Crystal, Space group, System, measured, Functional, Result
YInN₂, "P3̄m1, no. 164", pressure: 8 GPa, -, DFT (PBEsol), electron band mass 0.32 mₑ
CdZn₄S₅, "R3m, no. 160", [0001] axis strained uniaxially by +2.25%, "CdZn4S5 (alloy, F-43m): band gap 3.25 eV (film, 190 nm, optical absorption)", HSE06+D3(BJ), calculated band gap E_g 2.67 eV
Mo2PS2, R-3m, at 6 GPa, -, DFT (PBE), mean density of states in a window of roughly ±0.2 eV centred on E_F 0.641 states/eV per atom
Ge, -, -, "volume 22.63 Å³/atom (298 K, diffraction)", DFT (LDA), V/N 21.9 Å3/atom
Al₂SeS, "P6̄m2, no. 187", -, -, DFT (LDA), electron band mass 0.49 mₑ
In₄PAs₂Sb, "R3m, no. 160", -1.5% biaxial strain parallel to (0001), -, GFN1-xTB (tight binding), energy relative to the unstrained structure 3.294 meV per atom; average of the two in-plane principal stresses (tension taken as positive) -1.228 GPa
CoNiAu₂Sn₄, "C2/m, no. 12", -, -, WC, E_form -0.13 eV atom⁻¹
LaAlO₃, "Imma, no. 74", -2% biaxial strain parallel to (001), -, DFT (PBEsol), distance from lanthanum to the furthest atom in its first coordination sphere 2.967 Å; strain component in the direction normal to (001) 1.183 %